{"compound": "copper germanium sulfide", "space_group": "Cm, no. 8", "experiment": "Cu2GeS3 (Cc): band gap = 1.59 eV (exciton photoluminescence)", "method": "SOGGA11", "theoretical band gap [eV]": 0.00}
{"compound": "C27H22N2O", "space_group": "P-1", "method": "DD-r2SCANH", "theoretical band gap [eV]": 3.51}
{"compound": "Sc₂PdSb₃", "space_group": "P-4m2, no. 115", "system": "-1.5% (001) biaxial strain", "method": "DFT-PBEsol", "theoretical band gap [eV]": 0.00}
{"compound": "Cs₂FeF₆", "space_group": "P-3m1, no. 164", "system": "(10-11)-layered antiferromagnetic order", "method": "DFT-HSE06", "theoretical band gap [eV]": 2.10}
{"compound": "AlSbSe", "space_group": "P2₁/m, no. 11", "method": "rev-vdW-DF2", "theoretical band gap [eV]": 1.03}
{"compound": "Sr₃Hg₂P₄", "space_group": "C2/m, no. 12", "system": "+2% (010) biaxial strain", "method": "DFT-r2SCAN", "theoretical band gap [eV]": 0.00}
{"compound": "ScVSb", "space_group": "I4/mmm, no. 139", "method": "DFT-HSE06", "theoretical band gap [eV]": 0.00}
{"compound": "CaSeO4", "space_group": "I41/a", "method": "DFT-PBEsol", "theoretical band gap [eV]": 3.39}
{"compound": "Nb₂MoSe₂Te₄", "space_group": "P3m1, no. 156", "method": "rev-vdW-DF2", "theoretical band gap [eV]": 0.00}
{"compound": "CaPbSn₂Te₄", "space_group": "Imma, no. 74", "system": "ordered Imma structure with 46% unlike-atom pairs", "method": "DFT-HSE06", "theoretical band gap [eV]": 0.87}
{"compound": "Mg₂TaN₃", "space_group": "C2/m, no. 12", "method": "TASK", "theoretical band gap [eV]": 1.95}
{"compound": "Ba2TiSnO6", "space_group": "P4/mmm", "method": "DFT-HSE06", "theoretical band gap [eV]": 3.30}
{"compound": "C₄O₂S₄", "space_group": "P2₁/c, no. 14", "system": "at 0.5 GPa", "method": "r2SCAN+D3(BJ)", "theoretical band gap [eV]": 2.67}
{"compound": "TiWCo₉Cu", "space_group": "R3m, no. 160", "system": "+1.5% strain along [1-100], no Poisson relaxation", "method": "DFT-PBEsol", "theoretical band gap [eV]": 0.00}
{"compound": "TiCrB₄", "space_group": "P6/mmm, no. 191", "system": "at the lattice parameters of MnCrB₄", "method": "HSEsol", "theoretical band gap [eV]": 0.00}
{"compound": "Ru₂CoPt₄Al", "space_group": "P4/mmm, no. 123", "method": "DFT-r2SCAN", "remark": "not the ground state", "theoretical band gap [eV]": 0.00}